Calculated properties

Task: estimate the BEEF-vdW result for LaNi4Ge in Cmmm.
Answer: density of states within about 0.4 eV of the Fermi level 0.691 states/eV per atom

Q: What does DFT-r2SCAN give for Cd2 Se3 Zn1 in P3m1, no. 156 (remark: without LO-TO splitting)?
A: The highest zone-center phonon frequency is 231 cm-1.

Task: estimate the DFT-PBEsol result for ordered LuHf0.5Zr0.5NO2 in C2, no. 5.
Answer: static dielectric constant 37.3

Q: What does LAK give for ordered Ba3In0.5Ga0.5O5 in I-42m, no. 121?
A: The density of states within about 0.4 eV of the Fermi level is 1.085 states/eV per atom.

Task: estimate the WC result for Al6 Co3 Ni1 Ti2 in I4mm, no. 107 (6 GPa).
Answer: density of states within about 0.4 eV of the Fermi level 0.610 states/eV per atom

Task: estimate the HLE17 result for Ac4N2O2BrCl in C222 (remark: doubtful).
Answer: hole mass (harmonic mean over directions) 2.000 m_e

Task: estimate the DFT-HSE06 result for C4 Hf2 Si1 Ti1 in P3m1, no. 156 (4 GPa).
Answer: change in volume -2.229 %

Q: What does DFT-r2SCAN give for Ag1 Co1 Sn2 in P-3m1, no. 164?
A: The volume is 19.6 Å³/atom.

Task: estimate the WC result for Co1 In1 Pt2 in P4/mmm, no. 123 (fixed Pt2AuIn cell).
Answer: density of states within about 0.2 eV of the Fermi level 1.249 states/eV per atom, mean Fermi velocity 1.999 10⁵ m/s, spin polarisation near the Fermi level -79.96 % and largest spin moment on one atom 1.820 μB

Q: What does PET-OMat-S (machine-learned potential) give for La1 Li2 Na1 Sb2 in P-3m1, no. 164?
A: The elastic constant C44 is 31.73 GPa, the Poisson's ratio (Hill average) is 0.188, the longitudinal speed of sound in a polycrystal is 4.059 km/s, the transverse speed of sound in a polycrystal is 2.515 km/s and the elastic Debye temperature is 283.3 K.

Q: What does PET-OMat-S (machine-learned potential) give for zinc-blende HgSe in F-43m, no. 216 (-2% isotropic strain within the (111) plane)?
A: The volume is 30.1 Å³/atom.
Experimentally, unstrained HgSe (F-43m) has a volume of 27.98 Å³/atom (diffraction).

Task: estimate the PET-MAD-S 1.6 (machine-learned potential) result for Ge2N2O in Cmc21 (+1% uniaxial strain along [010]).
Answer: energy relative to the unstrained cell 0.600 meV/atom and uniaxial stress, positive in tension 1.410 GPa